Relaxed structures from a DFT study of Bi on Ge's site in GeSi (F-43m)

They can include metastable forms and reference structures, such as a clean host or a free molecule. Learned potentials proposed many of the starting structures, and made any amorphous part.

A periodic cell (BiGe26Si27, charge -1), relaxed in r2SCAN with forces of up to 0.12 eV/Å left:
54
Lattice="-8.3202 0 8.3202 0 8.3202 8.3202 -8.3202 8.3202 0" pbc="T T T"
Ge -2.84 2.796 0.053
Ge -2.778 5.528 2.765
Ge -5.548 8.283 2.776
Ge -8.332 11.105 2.799
Si -4.166 4.147 4.154
Si -6.934 6.923 4.16
Si -9.714 9.691 4.16
Ge -8.266 2.798 5.484
Ge -5.55 5.528 5.547
Ge -0.014 5.51 5.524
Ge -2.824 8.249 5.497
Ge -8.321 8.3 5.547
Ge -11.101 11.066 5.541
Ge -5.546 11.058 5.56
Si -6.926 4.17 6.931
Si -9.723 6.925 6.92
Si -4.168 6.916 6.935
Si -12.484 9.689 6.927
Si -6.936 9.695 6.938
Si -9.719 12.475 6.925
Ge -8.323 5.544 8.317
Ge -11.096 8.299 8.317
Ge -5.548 8.302 8.329
Ge -13.842 11.105 8.31
Ge -8.322 11.085 8.319
Ge -11.114 13.829 8.313
Ge -5.557 13.849 8.329
Si -9.712 4.169 9.711
Si -12.485 6.923 9.702
Si -6.924 6.925 9.716
Si -9.706 9.693 9.704
Si -4.167 9.685 9.736
Si -12.465 12.462 9.719
Si -6.931 12.486 9.707
Si -15.154 9.821 9.806
Si -9.811 15.169 9.796
Ge -8.313 8.303 11.093
Ge -11.08 11.056 11.097
Ge -5.554 11.066 11.089
Ge -13.865 13.832 11.098
Ge -8.305 13.846 11.091
Ge -11.115 16.603 11.126
Si -9.712 6.917 12.469
Si -12.494 9.694 12.467
Si -6.905 9.688 12.473
Si -15.244 12.464 12.495
Si -9.702 12.475 12.46
Si -12.47 15.215 12.492
Ge -13.84 16.603 13.843
Ge -11.087 13.807 13.874
Si -10.033 10.035 14.93
Si -15.173 15.173 15.147
Si -12.502 12.477 15.261
Bi -8.461 8.464 16.503
